Computed values

We ran HSE06 hybrid DFT on Ni7Mn in Fm-3m and found that its theoretical energy gap is 0.00 eV.

We ran HISS on Ba2CuAgCd2S5 in Cm and found that its theoretical energy gap is 2.57 eV.

We ran HSE06 hybrid DFT on SnGe6C in P3m1 (uniaxial strain ε = +0.75% along [0001]) and found that its theoretical energy gap is 0.00 eV.

When Ga2S2Te in Cc (-3% uniaxial strain along [100]) is calculated with r2SCAN meta-GGA, the theoretical energy gap is 2.15 eV.

When CuCNS (P63mc) is measured, the band gap is 3.6 eV. We ran HSE06 hybrid DFT on beta-CuCNS in P63mc and found that its theoretical energy gap is 3.24 eV.

We ran HSE06 hybrid DFT on Mg3ZnS3Se in R3m (biaxially strained by +1% in the (11-20) plane) and found that its theoretical energy gap is 3.20 eV.

As measured, Al (phase not stated) has a band gap of 0 eV (a metal, no gap). When hcp Al in P63/mmc is calculated with DFT-LDA, the theoretical energy gap is 0.00 eV.

We ran HSE06 hybrid DFT on Hf4P in Pm-3m and found that its theoretical energy gap is 0.00 eV.

When GaYCO in R-3m ([1-100] axis strained by -4.5%, remaining dimensions unchanged) is calculated with HSE06 hybrid DFT, the theoretical energy gap is 1.24 eV.

When AgLiTeBr6 in R3 is calculated with LDA (VWN), the theoretical energy gap is 2.13 eV.

When TaLaBa2O6 in R-3 (-3% biaxial (0001) strain at constant perpendicular cell length) is calculated with HSE06 hybrid DFT, the theoretical energy gap is 5.00 eV.

We ran DFT-LDA on TlRb2CO3F in P21/m and found that its theoretical energy gap is 3.73 eV.

When AlK2H5 in P4/mmm is calculated with HSE06 hybrid DFT, the theoretical energy gap is 3.28 eV.

We ran HSE06 hybrid DFT on InNbMg2 in P4/mmm and found that its theoretical energy gap is 0.00 eV.

When K2CdPbO4 in I-42m is calculated with PBEsol+D3(BJ), the theoretical energy gap is 0.97 eV.

When Al2CTe in I-42d is calculated with optB88-vdW, the theoretical energy gap is 0.85 eV.

We ran optB88-vdW on In3BN3P in P3m1 (biaxially strained by +1% in the (11-20) plane) and found that its theoretical energy gap is 0.00 eV.

We ran HSE06 hybrid DFT on Zn2Hg2CdTe5 in R3m and found that its theoretical energy gap is 0.75 eV.

We ran BEEF-vdW on BiSbSeTe2 in P2/m and found that its theoretical energy gap is 0.32 eV.

When HgGaNiCo in Pmmm is calculated with rev-vdW-DF2, the theoretical energy gap is 0.00 eV.

When KCu2SbSe4 in I-42m is calculated with HISS (remark: doubtful: it relaxed to a cell whose proportions differ from the given one's by over 8%), the theoretical energy gap is 1.74 eV.

When PdSrF6 in R-3m is calculated with HSE06 hybrid DFT, the theoretical energy gap is 4.07 eV.

As measured, HgGa2S4 (I-4) has a band gap of 2.84 eV (300 K, same data interpreted as direct gap, unpolarized, optical measurements). We ran HSE06 hybrid DFT on defect chalcopyrite HgGa2S4 in I-4 and found that its theoretical energy gap is 2.69 eV.

We ran vdW-DF2 on Pd5Mn in P-62m (applied [1-100]–[11-20] shear of +4.5%) (remark: not the ground state) and found that its theoretical energy gap is 0.00 eV.

We ran B3PW91 on Ga6NP5 in Pmm2 and found that its theoretical energy gap is 1.42 eV.

When Sr6SiO8 in Fm-3m is calculated with HSE06 hybrid DFT, the theoretical energy gap is 2.92 eV.

We ran HSE06 hybrid DFT on Ba2Ta2Se2OF2 in I4/mmm (on the lattice of Ba2V2Se2OF2) and found that its theoretical energy gap is 0.00 eV.

We ran HSE06 hybrid DFT on PtCo2Cu3 in P-6m2 and found that its theoretical energy gap is 0.00 eV.

When HgLiFrTeSe in C2221 is calculated with r2SCAN meta-GGA, the theoretical energy gap is 1.12 eV.

Experiment gives OsP2 (Pnnm) an optical gap of 1.2 eV (ceramic, 298 K, diffuse reflectance). When marcasite-type OsP2 in Pnnm is calculated with HSE06 hybrid DFT, the theoretical energy gap is 1.42 eV.

We ran PBEsol+SOC on In2STe2 in Imm2 and found that its theoretical energy gap is 0.81 eV.

When B6PAs3Sb2 in P3m1 is calculated with HISS, the theoretical energy gap is 1.34 eV.